Calculated properties

TaMoS2Se2 (P-6m2), +1.5% biaxial strain in the (0001) plane / PBE+D3(BJ) (remark: doubtful: the average over energy may be far from the value at the Fermi level itself, and can even change the other way) / density of states within about 0.2 eV of the Fermi energy 0.427 states/eV per atom
Cr2HF (P-4m2), under 6 GPa pressure / PBEsol (remark: not the ground state) / density of states within about 0.2 eV of the Fermi energy 1.157 states/eV per atom / spin polarization P close to the Fermi level 40.08 % / maximum spin magnetic moment on a single atom 1.645 μ_B
ordered Si0.5Ge0.5 (P63/mmc) / GFN1-xTB (tight binding) / density of states within about 0.2 eV of the Fermi energy 0.469 states/eV per atom / Fermi-surface average of v_F 6.433 10⁵ m/s / energy relative to the P3m1 phase 350.2 meV per atom
WN (P63/mmc) / vdW-DF-cx / density of states within about 0.2 eV of the Fermi energy 0.403 states/eV per atom / Fermi-surface average of v_F 7.980 10⁵ m/s
NiPtCo (Imm2) / PBEsol / density of states within about 0.2 eV of the Fermi energy 0.953 states/eV per atom / Fermi-surface average of v_F 3.225 10⁵ m/s / spin polarization P close to the Fermi level -60.37 % / maximum spin magnetic moment on a single atom 1.825 μ_B
SnCuInAg (Pmn21), +3.6% shear deformation between [100] and [010] / PBE+D3(BJ) / density of states within about 0.2 eV of the Fermi energy 0.359 states/eV per atom
TaMoS4 (P-6m2) / LDA / density of states within about 0.2 eV of the Fermi energy 0.395 states/eV per atom
Ir3Cr (Pm-3m) / PBEsol / density of states within about 0.2 eV of the Fermi energy 0.711 states/eV per atom / Fermi-surface average of v_F 5.535 10⁵ m/s / spin polarization P close to the Fermi level 40.19 % / maximum spin magnetic moment on a single atom 1.569 μ_B
InHgS2 (P63/mmc) / PW91 / density of states within about 0.2 eV of the Fermi energy 0.261 states/eV per atom
CoFeO4, two-dimensional structure / r2SCAN / density of states within about 0.2 eV of the Fermi energy 0.265 states/eV per atom / spin polarization P close to the Fermi level -99.22 % / maximum spin magnetic moment on a single atom 2.069 μ_B
VGe3 (Pm-3n) / PBE / density of states within about 0.2 eV of the Fermi energy 0.535 states/eV per atom / maximum spin magnetic moment on a single atom 1.398 μ_B
Ni2Fe (Cmmm), under biaxial strain of +1.5% in the (100) plane / revTPSS / density of states within about 0.2 eV of the Fermi energy 0.775 states/eV per atom / spin polarization P close to the Fermi level -60.31 % / maximum spin magnetic moment on a single atom 2.819 μ_B
AgLi2P (P63/mmc) / PBEsol / density of states within about 0.2 eV of the Fermi energy 0.072 states/eV per atom
HfZrTi2N4 (Pmmm) / PBE / density of states within about 0.2 eV of the Fermi energy 0.421 states/eV per atom
CaF2-type cobalt disilicide, +2% [111] uniaxial strain / PBE / density of states within about 0.2 eV of the Fermi energy 0.359 states/eV per atom / Fermi-surface average of v_F 7.175 10⁵ m/s / elastic strain energy 3.418 meV per atom / uniaxial normal stress (compression negative) 4.194 GPa
Ta2VC3 (Immm), +1.2% biaxial strain in the (001) plane / r2SCAN+rVV10 / density of states within about 0.2 eV of the Fermi energy 0.438 states/eV per atom
MoZrPBr (Pmm2) / optB88-vdW / density of states within about 0.2 eV of the Fermi energy 0.366 states/eV per atom / Fermi-surface average of v_F 4.302 10⁵ m/s
Pb2AlPd3Br2 (Imm2), under 3 GPa pressure / rev-vdW-DF2 / density of states within about 0.2 eV of the Fermi energy 0.349 states/eV per atom
VWO4 (I-4m2) / optB88-vdW / density of states within about 0.2 eV of the Fermi energy 0.510 states/eV per atom / spin polarization P close to the Fermi level 74.38 % / maximum spin magnetic moment on a single atom 2.008 μ_B
PbAgAs (P42/mmc) / PBEsol / density of states within about 0.2 eV of the Fermi energy 0.251 states/eV per atom / modulus of rigidity (Hill average) 9.01 GPa / Hill-averaged Young's modulus 25.38 GPa / stiffness matrix element C11 113.2 GPa / stiffness matrix element C12 32.60 GPa / stiffness matrix element C13 34.18 GPa
TiWSi2 (Imm2), uniaxial ε_[001] = +1%, ε_⊥ = 0 / PBE / density of states within about 0.2 eV of the Fermi energy 0.368 states/eV per atom / Fermi-surface average of v_F 5.119 10⁵ m/s
SrPt5 (P6/mmm) / PBE / density of states within about 0.2 eV of the Fermi energy 0.623 states/eV per atom
C49 HfSi2 (Cmcm) / PBE / density of states within about 0.2 eV of the Fermi energy 0.250 states/eV per atom / orientationally averaged unscreened plasma frequency 3.885 eV / ρ × λ (directional average) 21.60 10⁻¹⁶ Ω m² [expt.: plasma energy 1.5 eV (Drude parameters from optical data collated by Nava et al.)]
PbRuSr2O6 (I4/m), in the Sr2RuSnO6 lattice / PBE / density of states within about 0.2 eV of the Fermi energy 0.231 states/eV per atom / spin polarization P close to the Fermi level -72.82 % / maximum spin magnetic moment on a single atom 1.643 μ_B